{"formula": "Cd₆HgSeTe₆", "sg": "Cm", "xc": "PET-OMAD-S (machine-learned potential)", "heat of formation [eV per atom]": -0.4}
{"formula": "NiO", "sg": "Fm-3m", "xc": "MACE-MPA-0 (machine-learned potential)", "polycrystalline longitudinal sound velocity [km/s]": 7.407, "transverse elastic wave velocity in the polycrystal [km/s]": 4.249, "Debye temperature ΘD from the average sound velocity [K]": 661.4, "measured": "longitudinal speed of sound = 6.6 km/s (293 K), transverse speed of sound = 3.65 km/s (298 K), Debye temperature = 578 K (NaCl type, from elastic constants)"}
{"formula": "Zr₂NO", "sg": "R3̄m", "xc": "r2SCAN", "DOS within ~0.2 eV of EF [states/eV per atom]": 0.366, "avg. Fermi velocity vF [10⁵ m/s]": 7.386}
{"formula": "rock-salt TaC", "sg": "Fm3̄m", "xc": "WC", "incompressibility [GPa]": 343, "measured": "bulk modulus = 344 GPa (room-temperature experiment of Brown et al. 1966)"}
{"formula": "ordered In₀.₇₅Ga₀.₂₅P", "sg": "Cm", "case": "biaxial ε∥ = -0.75%, (001) plane", "xc": "LDA", "remark": "doubtful: the gap is so narrow that the bands may be inverted", "electron effective mass [m_0]": 0.04}
{"formula": "ordered Zn₀.₅Cd₀.₅Ga₂O₄", "sg": "F4̄3m", "xc": "MACE-MPA-0 (machine-learned potential)", "heat of formation [eV per atom]": -1.9}
{"formula": "ZnSO₄", "sg": "Pnma", "case": "+1.6% strain applied along the [010] axis", "xc": "HSE06@PBE", "calculated E_gap [eV]": 6.1}
{"formula": "GeBiSbTe₄", "case": "two-dimensional crystal", "xc": "LDA", "calculated direct band gap [eV]": 0.599}